[optB88-vdW] (010) IrCuGe2 surface (space group Pnnm), 9.8 Å slab (remark: doubtful: it includes the strain energy of another functional's geometry): surface energy γ = 1.3 J/m²
[PBEsol] (110) bcc tantalum metal surface, 9.3 Å slab: WF = 4.9 eV [observed: work function 4.8 eV (bcc, (110) face)]
[PET-OMat-S (machine-learned potential)] HfTi3 (space group P4/mmm), V substituting for Hf, 1 in 8: energy of substitution = 0.3 eV
[r2SCAN] (11-20) SnGe surface (space group R-3m), hydrogen-terminated film, 8.8 Å thick: electron affinity (EA) = 4.2 eV
[PBEsol+D3(BJ)] (11-20) Sr2F3Cl surface (space group R3m), 8.3 Å slab: calculated min. direct gap = 5.566 eV
[PBE+D3(BJ)] Sc3NSe3 (space group P-62m), C_N, 16.7% C substitution: a-axis length = 6.650 Å, unit-cell parameter c = 3.560 Å, average nearest-neighbor distance at the 3-coordinate dopant site = 2.025 Å, relative change in volume per atom = -0.163 %
[PET-OMat-S (machine-learned potential)] CsInTe3 (space group P21/c): heat of formation = -0.6 eV per atom
[PBE+D3(BJ)] Ga3Al3P2As4 (space group P3m1), Mg substituting for Al (next to 3 As and 1 P), 8.33% Mg: calculated maximum bandgap in the neighbourhood of the Fermi energy = 0.926 eV, calculated E_gap (HOMO-LUMO) = 0.000 eV
[PW91] (0001) CoIr2 surface (space group P-3m1), 19.1 Å slab: magnetization M = 0.6 μB/atom
[PBEsol] ruthenium monoaluminide (space group P4/mmm), neutral V_Ru, biaxially strained by -2.4% in the (001) plane, cell of 32 atoms: average nearest-neighbor outward relaxation at the defect site = -0.010 Å, maximum change in position of a host atom = 0.016 Å
[PBE+D3(BJ)] stibioclaudetite (SbAsO3): mass density = 5.109 g/cm3, mean nearest-neighbour (NN) spacing = 1.867 Å, a-axis length = 4.511 Å, unit-cell parameter c = 6.760 Å, conventional-cell β = 126.4 °, mean interatomic distance between arsenic and its 3 nearest neighbouring atoms = 1.829 Å [observed: a = 4.576 Å (single crystal, single-crystal XRD, on the paper's own axes)]
[LDA] Ga2PSb, slab model of the (11-20) surface, parent-cubic {110} orientation, thickness of about 8 Å, with replacement of the outermost antimony by bismuth: mean nearest-neighbour (NN) spacing = 2.405 Å, vertical height h between the lowest and highest atoms = 7.374 Å, distance from a substituent to the closest unsubstituted atom of the slab = 2.660 Å
[MACE-MPA-0 (machine-learned potential)] inverse spinel magnesium gallium oxide (space group Imma), In_Ga (4-fold site), 1 of 16 replaced: energy of substitution = 1.0 eV
[PBE+D3(BJ)] W3S4Se2 (space group Cm), 2D sheet, 1-layer: cleavage energy Ecl = 0.6 J/m²
[PBE] Sn2Si3C4Ge (space group P1): mean interatomic distance between tin and its 3 nearest neighbouring atoms = 2.231 Å
[MACE-MPA-0 (machine-learned potential)] CoNiSi4 (space group R-3m), neutral Co_i, 24-site supercell, all Δμ = 0 relative to the elemental phases: defect formation enthalpy ΔHf = 0.4 eV